| Crystal | Symmetry | System | experiment | Functional | Result |
|---|---|---|---|---|---|
| BiSbSeTe2 | - | sheet | - | DFT-PBE | E_vac − E_VBM 5.20 eV |
| MoSSe | P3m1, #156 | neutral vacancy on the Se sublattice (VSe) (site 1 of 4), 36-atom cell | MoSSe (P3m1): optical gap = 1.68 eV (film, 1 layer, photoluminescence) | PBE+D3(BJ) | calculated maximum gap around the Fermi energy 0.205 eV; calculated highest occupied to lowest unoccupied eigenvalue gap 0.205 eV |